WO3 (tungsten(VI) oxide) (#173) | LDA (remark: doubtful: it includes the strain energy of another functional's geometry) | heat of formation: -2.47 eV per atom; vs experiment: WO3 (P21/c): formation enthalpy -842.91 kJ/mol (single crystal, 298.15 K, bomb calorimetry)
CuLiRu2Sc4 (#129), (2+2) SL | r²SCAN+SOC | average DOS within approximately ±0.4 eV of the Fermi level: 0.566 states/eV per atom
AlGa2Ni2 (#164) | vdW-DF2 | average DOS within approximately ±0.4 eV of the Fermi level: 0.272 states/eV per atom
CuBaAs (#194) | r²SCAN | volumetric mass density: 6.077 g/cm3 | avg. NN distance rNN: 2.807 Å | lattice parameter a: 4.341 Å | unit-cell parameter c: 9.237 Å | mean nearest-neighbour (NN) distance of arsenic for a coordination number of 3: 2.506 Å; vs experiment: a = 4.372 Å (X-ray diffraction)
Cu2CaBaAsSb (#25), (2+2) SL | PET-OMat-S (machine-learned potential) | bulk modulus K: 51 GPa
SnCa6GeO2 (#51), (2+2) SL | GGA-PBEsol | heat of formation: -1.65 eV per atom
CoNbSi (#62) | r²SCAN | average DOS within approximately ±0.4 eV of the Fermi level: 0.461 states/eV per atom
GaAlFe2Co4 (#123), (1+1) SL | r²SCAN | net magnetization: 1.27 μB/atom
Co2NiFeZr8 (#89), (1+1) SL | MACE-MPA-0 (machine-learned potential) | V/N: 18.6 A^3/atom
Mo2CoPt (I4/mmm) | GGA-PBEsol | volumetric mass density: 13.47 g/cm3 | avg. NN distance rNN: 2.638 Å | lattice parameter a: 3.730 Å | unit-cell parameter c: 7.899 Å | mean nearest-neighbour (NN) distance of molybdenum for a coordination number of 12: 2.690 Å
IrGe (#62) | GGA-PBEsol | average DOS within approximately ±0.4 eV of the Fermi level: 0.529 states/eV per atom
AlScAg2O4 (#13), (2+2) SL | GGA-PBEsol | static dielectric constant ε0: 12.3